formula & symmetry & case & method & remark & result & experimental value \\
\hline
MnTl$_2$SiTe$_4$ & I$\bar{4}$2m, tetragonal & - & GGA-PBEsol & - & electron effective mass 0.38 m₀ & - \\
Sn$_2$SeTe & - & 2D sheet, -1.2% biaxial strain in its plane & HSE & - & calculated band gap 0.65 eV & - \\
Au$_{12}$MoCr$_2$ & I4/m, tetragonal & - & PBEsol+SOC & - & electronic DOS in a window of about ±0.4 eV centered on the Fermi energy 0.619 states/eV per atom; largest atomic spin magnetic moment 3.437 μ_B; maximum absolute m$_{orb}$ over all atomic sites 0.070 μ_B & - \\
AlW$_6$Nb & P4/mmm, tetragonal & - & PBEsol+DMFT & - & largest lasting magnetic moment of any d shell in the paramagnetic regime 0.000 μ_B; largest instantaneous d-shell moment m$_{inst}$ 1.691 μ_B; m*/m$_{band}$ 1.007 & - \\
Li$_3$PSe$_4$ & Pmn2$_1$, orthorhombic & -0.8% biaxial strain in the (010) plane & r²SCAN & - & direction-averaged hole mass m$_h$ (harmonic mean) 1.224 m₀; strain energy 0.388 meV per atom; average in-plane stress (σ$_{xx}$ + σ$_{yy}$)/2 (tensile > 0) -0.334 GPa & - \\
Zr$_3$Sr$_2$O$_8$ & C2/m, monoclinic & at 8 GPa & rigid-ion Morse (force field) & - & V/N 14.8 Å³/atom & - \\
MgCdZn4O6 & P3 & +3% biaxial strain in the (0001) plane & HSE & - & calculated band gap 2.55 eV & - \\
MgGeN$_2$ & R$\bar{3}$m, rhombohedral & - & TM & - & calculated band gap 2.61 eV & MgGeN2 (Pna21): band gap = 4.28 eV (film, optical transmittance) \\
SnAg$_2$MgSe$_4$ & I$\bar{4}$2m, tetragonal & - & SCAN & - & direction-averaged hole mass m$_h$ (harmonic mean) 0.191 m₀ & - \\
Pb2GeZnTe4 & Cmmm & - & GGA-PBEsol & - & formation enthalpy -0.15 eV atom⁻¹ & - \\
Zn$_6$Pd$_2$Pt & C2/m, monoclinic & - & HSE & - & electronic DOS in a window of about ±0.2 eV centered on the Fermi energy 0.207 states/eV per atom & - \\
Al$_5$Ir$_3$Co$_3$Ge & Cmm2, orthorhombic & - & r²SCAN & - & electronic DOS in a window of about ±0.4 eV centered on the Fermi energy 0.226 states/eV per atom; spin polarisation in the vicinity of the Fermi level 42.65 %; largest atomic spin magnetic moment 0.880 μ_B & - \\
In3GaSb4 & P4/mmm & - & PET-MAD-S 1.6 (machine-learned potential) & - & V/N 27.0 Å³/atom & - \\
Cu$_6$AgRh & Pmm2, orthorhombic & - & PET-OMat-S (machine-learned potential) & - & V/N 13.0 Å³/atom & - \\
SnTiTe$_4$ & Cmc2$_1$, orthorhombic & - & BEEF-vdW & doubtful: it includes the strain energy of another functional's geometry & formation enthalpy -0.37 eV atom⁻¹ & - \\
VLi$_3$O$_4$ & I$\bar{4}$3m, cubic & - & DD-RSH-CAM & - & calculated band gap 5.82 eV & VLi3O4 (Pmn21): optical gap = 3.87 eV (single crystal, UV-visible transmission edge) \\
Sn$_3$TiS$_5$Te$_3$ & P3m1, trigonal & - & rev-vdW-DF2 & - & formation enthalpy -0.50 eV atom⁻¹ & - \\
Ti$_4$Mg$_2$CN & P$\bar{3}$m1, trigonal & - & r²SCAN & - & electronic DOS in a window of about ±0.2 eV centered on the Fermi energy 0.606 states/eV per atom & - \\
NbNaCs$_2$OH$_5$ & I4mm, tetragonal & - & DFT-LDA & - & calculated band gap 0.00 eV & - \\
B$_2$PAs & I$\bar{4}$2d, tetragonal & -0.8% uniaxial strain along [001] & TASK & - & calculated band gap 1.32 eV & - \\
Sc$_3$InN$_4$ & Imm2, orthorhombic & on the lattice of GaSc3N4 & revTPSS & - & direction-averaged hole mass m$_h$ (harmonic mean) 0.485 m₀ & - \\
Fe$_3$Mo$_5$ & Cmmm, orthorhombic & - & MACE-MPA-0 (machine-learned potential) & without LO-TO splitting & highest optical phonon frequency at Γ 207 cm^-1 & - \\
Cd$_2$SnSTe$_2$ & P$\bar{3}$m1, trigonal & - & HSE & - & calculated band gap 0.00 eV & - \\
Ti$_5$Sc$_3$N$_8$ & R$\bar{3}$m, rhombohedral & - & GGA-PBEsol & - & V/N 9.9 Å³/atom & - \\
Al$_3$Ga$_2$N$_5$ & I4/mmm, tetragonal & - & WC & - & calculated band gap 1.96 eV & Al0.6Ga0.4N (alloy, wurtzite, P63mc): band gap = 4.72 eV (film, 295 K, optical transmission) \\
C$_7$H$_{10}$O$_5$ & P2$_1$, monoclinic & at 2 GPa & r2SCAN+D3(BJ) & - & lowest ω$_{opt}$(Γ) (< 0 if imaginary) 60.98 cm^-1 & - \\
La$_4$PSe$_3$ & I4/mmm, tetragonal & - & HSE & doubtful: it includes the strain energy of another functional's geometry & formation enthalpy -2.15 eV atom⁻¹ & - \\
Hg$_3$CdTe$_4$ & Pmn2$_1$, orthorhombic & -2.25% biaxial strain in the (001) plane, other dimensions held & GGA-PBEsol & - & strain energy 11.31 meV per atom; average in-plane stress (σ$_{xx}$ + σ$_{yy}$)/2 (tensile > 0) -2.386 GPa & - \\
Ag$_2$SbScSe$_4$ & Ama2, orthorhombic & - & B1WC & - & calculated E$_g$^dir 1.327 eV & - \\
CS$_2$ & Cmce, orthorhombic & at 2 GPa & HSE06+D3 & - & V/N 22.9 Å³/atom & - \\
Al$_9$PdAg$_5$ & R3, rhombohedral & - & MS-B86bl & - & electronic DOS in a window of about ±0.4 eV centered on the Fermi energy 0.263 states/eV per atom & - \\
PtBr$_2$I$_2$ & Cmmm, orthorhombic & - & r2SCAN+D3(BJ) & doubtful & electron effective mass 0.28 m₀ & - \\